DFT results

GGA-PBEsol predicts that Si$_4$Ge$_3$C in #215 has a density of states within about 0.4 eV of the Fermi level of 0.108 states/eV per atom.

GGA-PBEsol gives Ga$_2$NP in #156 a density of states within about 0.4 eV of the Fermi level of 0.077 states/eV per atom.

optB88-vdW gives B substituting for C (site 3 of 3) in Hf6C5 in C2/m (1 in 15) a density of states within about 0.4 eV of the Fermi level of 0.231 states/eV per atom.

rev-vdW-DF2 gives a neutral Hf vacancy (site 3 of 3) in Hf3TiC2N2 in R3m (32-atom cell) a density of states within about 0.4 eV of the Fermi level of 0.177 states/eV per atom.

GGA-PBEsol gives V$_5$B$_2$Si T2 phase a density of states within about 0.4 eV of the Fermi level of 0.439 states/eV per atom.

r²SCAN+rVV10 gives Nb substituting for Zr in ZrTi2N3 in P-3m1 (25% Nb) a density of states within about 0.4 eV of the Fermi level of 0.401 states/eV per atom.

AM05 predicts that the lithium magnesium osmium oxide LiMgOs$_2$O$_6$ in #155 has a density of states within about 0.4 eV of the Fermi level of 0.519 states/eV per atom.

rev-vdW-DF2 gives As substituting for Se in PbSnSSe in #156 (1 in 9) a density of states within about 0.4 eV of the Fermi level of 0.132 states/eV per atom.

LDA (VWN) gives Cd substituting for Ag (next to 10 Ag and 2 Cu) in Ag-Cu-Al compound Ag$_4$Cu$_3$Al in #25 (25% Cd) a density of states within about 0.4 eV of the Fermi level of 0.309 states/eV per atom.

DFT-LDA gives a neutral Mo-on-Nb antisite defect in Nb-W-Mo compound Nb$_2$W$_2$Mo in #139 (25-atom cell) a density of states within about 0.4 eV of the Fermi level of 0.495 states/eV per atom.

GGA-PBEsol predicts that a neutral vacancy on the C sublattice (next to 1 Ge and 3 Si) in Ge$_3$Si$_3$C$_2$ in #156 (32-atom cell) has a density of states within about 0.4 eV of the Fermi level of 0.190 states/eV per atom.

GGA-PBE gives Al substituting for Fe (next to 2 Co, 4 Ni and 6 Pt) in Fe3CoPt5Ni3 in P2/m (8.33% Al) a density of states within about 0.4 eV of the Fermi level of 0.822 states/eV per atom, a spin polarisation near the Fermi level of -43.93 %, a net spin moment of the cell of 56.76 μB and a largest spin moment on one atom of 3.170 μB.

SCAN predicts that Ru at a substitutional site in nickel in #225 (1 in 27) has a density of states within about 0.4 eV of the Fermi level of 1.082 states/eV per atom, a spin polarisation near the Fermi level of -68.20 % and a largest spin moment on one atom of 1.438 μB.

GGA-PBE gives Zn$_8$La$_4$C$_4$As$_3$P in #107 (remark: doubtful) a density of states within about 0.4 eV of the Fermi level of 0.138 states/eV per atom.

SCAN gives Au substituting for Pd in cobalt platinum palladium silicide Co$_2$PtPdSi$_2$ in #115 (1 in 4) a density of states within about 0.4 eV of the Fermi level of 0.417 states/eV per atom.

GGA-PBE predicts that the Cu-Ag-In-Sn compound CuAg$_3$In$_3$Sn in #25 has a density of states within about 0.4 eV of the Fermi level of 0.341 states/eV per atom and an energy of mixing from Cu4In3Sn and Ag4In3Sn in the Pmm2 structure of 15.05 meV/atom.

r²SCAN predicts that Mn substituting for Fe in L10 NiFe in P4/mmm (1 in 16) has a density of states within about 0.4 eV of the Fermi level of 0.570 states/eV per atom, a spin polarisation near the Fermi level of -54.42 %, a net spin moment of the cell of 55.98 μB and a largest spin moment on one atom of 3.337 μB.

GGA-PBE gives MoWSi$_2$O$_8$ in #71 a density of states within about 0.4 eV of the Fermi level of 0.252 states/eV per atom, a spin polarisation near the Fermi level of 3.37 % and a largest spin moment on one atom of 0.549 μB.

r²SCAN gives Ba substituting for La in LaPd2Ge2 in I4/mmm (1 in 5) a density of states within about 0.4 eV of the Fermi level of 0.562 states/eV per atom.

GGA-PBE gives Ge substituting for Sn (3-fold site) in Mg-Au-Pb-Sn compound MgAu$_2$PbSn$_2$ in #160 (12.5% Ge) a density of states within about 0.4 eV of the Fermi level of 0.384 states/eV per atom.

DFT-LDA gives MnGa4 in R-3m a density of states within about 0.4 eV of the Fermi level of 0.420 states/eV per atom and a largest spin moment on one atom of 0.923 μB. Experiment gives MnGa4 (cubic PtHg4 type, Im-3m) an ordered moment of 0.8 μB (for Mn, 1.5 K, neutron powder diffraction).

DFT-LDA predicts that Cd substituting for Ga (next to 1 As and 3 Sb) in CuPt-ordered Ga$_2$AsSb (1 in 14) has a density of states within about 0.4 eV of the Fermi level of 0.141 states/eV per atom.

r²SCAN gives Cd substituting for Ga in PtGa in P213 (1 in 16) (remark: doubtful) a density of states within about 0.4 eV of the Fermi level of 0.265 states/eV per atom.

DFT-LDA predicts that ZnSiSb$_2$ in #156 has a density of states within about 0.4 eV of the Fermi level of 0.284 states/eV per atom.